{"formula": "vacancy-ordered double perovskite Cs₂PdI₆", "case": "+2% uniaxial strain along [110]", "xc": "r2SCAN+D3(BJ)", "remark": "without LO-TO splitting", "highest zone-center phonon frequency [cm-1]": 198}
{"formula": "kotoite (Mg₃B₂O₆)", "case": "+0.75% biaxial strain in the (010) plane", "xc": "PBEsol", "longest distance from Mg to its first shell of neighbours [Å]": 2.176, "strain normal to the (010) plane [%]": -0.433}
{"formula": "cesium auride", "sg": "No. 221", "xc": "PET-OMAD-S (machine-learned potential)", "volume [Å³/atom]": 36.0, "measured": "volume 38.60 Å³/atom (293 K, diffraction)"}
{"formula": "B2 NiAl", "sg": "Pm-3m", "case": "-0.8% biaxial strain in the (111) plane", "xc": "EAM (force field)", "volume [Å³/atom]": 11.2, "measured": "unstrained NiAl (Pm-3m): volume 11.96 Å³/atom (diffraction)"}
{"formula": "LaYAl₂O₆", "sg": "No. 123", "xc": "PBEsol", "computed smallest direct gap [eV]": 3.450}
{"formula": "SrMg₂As₂", "sg": "No. 164", "xc": "PBE", "volume [Å³/atom]": 25.5}
{"formula": "niobium diselenide", "case": "atomically thin sheet", "xc": "PBEsol", "mean distance to the nearest neighbour [Å]": 2.588, "height between the outermost atoms [Å]": 3.344, "lattice constant a [Å]": 3.421, "mean distance from the Nb site to its 6 nearest neighbours [Å]": 2.588}
{"formula": "tetragonal PTO", "case": "+3% biaxial strain in the (001) plane, other dimensions held", "xc": "PBEsol", "static dielectric constant": 171.0, "measured": "unstrained PbTiO3 (P4mm): static permittivity 200 (ceramic, approximate)"}